DFT results

According to DFT (r2SCAN), the thallium barium niobium oxide TlBa<sub>2</sub>NbO<sub>6</sub> (#87) has an electron effective mass of 0.35 m_e. According to r²SCAN+rVV10, the 119Sn Mössbauer spectrum of Sn<sub>4</sub>SBr<sub>6</sub> (#12) has a mean isomer shift against CaSnO3 or SnO2 of 3.94 mm/s. At the r²SCAN+rVV10 level, LaAtBr (#63) shows a reflectance (450 nm) of 13 %, a reflectance (550 nm) of 13 %, a reflectance (633 nm) of 18 % and a reflectance (650 nm) of 18 %. According to DFT (r2SCAN), AgZn<sub>2</sub>BO<sub>4</sub> (#121) has a mean Bader basin volume (Ag) of 16.4 Å³, a mean Bader basin volume (Zn) of 9.8 Å³, a mean Bader basin volume (B) of 1.2 Å³ and a mean Bader basin volume (O) of 11.4 Å³. At the r²SCAN+rVV10 level, HgIn<sub>4</sub>As<sub>4</sub>Se (#160) shows an elastic constant (C11) of 97.0 GPa, an elastic constant (C12) of 40.3 GPa, an elastic constant (C13) of 36.0 GPa, an elastic constant (C33) of 107 GPa, an elastic constant (C44) of 21.6 GPa and an elastic constant (C14) of -8.9 GPa. At the DFT (r2SCAN) level, CsHS<sub>2</sub>O<sub>7</sub> (#2) shows an electron mass (at 15° from [1−11]) of 0.52 m_e, an electron mass (at 16° from [10−1]) of 0.62 m_e and an electron mass (at 15° from [111]) of 0.67 m_e. According to r²SCAN shifted to the HSE06 gap, the barium americium tantalum oxide Ba<sub>2</sub>AmTaO<sub>6</sub> (#148) has a refractive index at long wavelengths of 2.02, an electronic permittivity of 4.07, a refractive index at 589 nm of 2.07, a birefringence at long wavelengths of 0.015, a birefringence at 589 nm of 0.014 and a Abbe number of 23. According to r²SCAN+rVV10 shifted to the HSE06 gap, CaSn4Se6 (P1) has a refractive index at long wavelengths of 3.64, an electronic permittivity of 13.3, a refractive index at 589 nm of 3.53, a birefringence at long wavelengths of 0.368, a birefringence at 589 nm of 0.992 and an onset of direct absorption at 1 per μm of 1.23 eV. In the lab, Zr (P63/mmc) shows a band gap of 0 eV (a metal, no gap). At the DFT (r2SCAN) level, Zr (Fm-3m) shows a computed band gap of 0.0 eV. According to r²SCAN+U, the scandium indium chromium oxide ScIn<sub>2</sub>CrO<sub>6</sub> (#146) has an energy above hull of 54 meV/atom and a density of 6.03 g/cm³. At the r²SCAN+rVV10 level, K<sub>4</sub>(CO<sub>3</sub>)<sub>2</sub>·3H<sub>2</sub>O (#15) shows a field gradient Vzz (C) of 3.05 ×10²¹ V/m² and a field gradient's asymmetry (C) of 0.16. At the r²SCAN+rVV10 level, La8IrAs3Te4 (R-3m) shows a states at the Fermi level per eV per atom of its element (La 5d) of 0.76, a states at the Fermi level per eV per atom of its element (La 4f) of 0.075, a states at the Fermi level per eV per atom of its element (Ir 5d) of 0.17, a states at the Fermi level per eV per atom of its element (As 4s) of 0.002, a states at the Fermi level per eV per atom of its element (As 4p) of 0.072 and a states at the Fermi level per eV per atom of its element (Te 5s) of 0.003. According to r²SCAN+rVV10, Ba2SrIn2Bi4 (C2/m) has a field gradient Vzz (Ba) of 1.51 ×10²¹ V/m², a field gradient's asymmetry (Ba) of 0.23, a quadrupole coupling size (Ba) of 8.61 MHz, a highest NQR line (Ba) of 4.34 MHz, a field gradient Vzz (Sr) of 1.91 ×10²¹ V/m² and a field gradient's asymmetry (Sr) of 0.96. At the DFT (r2SCAN) level, the Ca-Pd-Ag-Sn compound Ca<sub>2</sub>Pd<sub>3</sub>AgSn<sub>4</sub> (#115) shows a reflectance (450 nm) of 43 %, a reflectance (550 nm) of 64 %, a reflectance (633 nm) of 73 % and a reflectance (650 nm) of 74 %. According to DFT (r2SCAN), the lanthanum hafnium rhodium germanide La<sub>2</sub>HfRh<sub>4</sub>Ge<sub>3</sub> (#115) has a formation energy of -1.0 eV/atom. At the DFT (r2SCAN) level, the silver titanium sulfide AgTiS<sub>2</sub> (#194) shows a width of hyperbolic range of 0.00 eV and a mean interband ε2 from 800 to 2500 nm of 10. At the DFT (r2SCAN) level, KBe<sub>2</sub>P<sub>3</sub>O<sub>10</sub> (#15) shows an energy above hull of 0.0 meV/atom, a cohesive energy of 5.56 eV/atom and a density of 2.52 g/cm³. According to DFT (r2SCAN), La2NiPdZn4 (Amm2) has a plasma frequency of 3.98 eV, a rms Fermi velocity of 5.15 ×10⁵ m/s, a resistivity times mean free path of 16.6 ×10⁻¹⁶ Ω m², a lowest plasma frequency of 3.09 eV, a highest plasma frequency of 4.85 eV and a resistivity times mean free path along best axis of 11.7 ×10⁻¹⁶ Ω m². At the r²SCAN+rVV10 level, CH<sub>6</sub>CdCl<sub>3</sub>N<sub>3</sub> (#62) shows an energy above hull of 24 meV/atom, a cohesive energy of 3.64 eV/atom and a density of 2.27 g/cm³. According to r²SCAN+rVV10, Ca<sub>6</sub>Te<sub>5</sub>Se (#12) has a formation energy of -2.0 eV/atom. At the r²SCAN + spin-orbit coupling level, GaTeI (#31) shows a r2SCAN gap with the coupling of 1.52 eV. According to DFT (r2SCAN), the yttrium iridium phosphide Y<sub>3</sub>Ir<sub>4</sub>P<sub>4</sub> (#71) has a mean interband ε2 from 800 to 2500 nm of 21. According to DFT (r2SCAN), Ag<sub>6</sub>Mo<sub>2</sub>O<sub>7</sub>ClF<sub>3</sub> (#156) has an electrons per atom (filled shells, Ag 4d) of 9.9, a band centre from the valence band top (filled shells, Ag 4d) of -1.73 eV, an electrons per atom (filled shells, Mo 4d) of 3.4, a band centre from the valence band top (filled shells, Mo 4d) of -5.13 eV, an electrons per atom (filled shells, O 2p) of 4.8 and a band centre from the valence band top (filled shells, O 2p) of -3.72 eV. According to r²SCAN+rVV10 shifted to the HSE06 gap, Sr2CuO2Br2 (I4/mmm) has a refractive index at 589 nm (across c) of 2.21 and a refractive index at 589 nm (along c) of 1.88.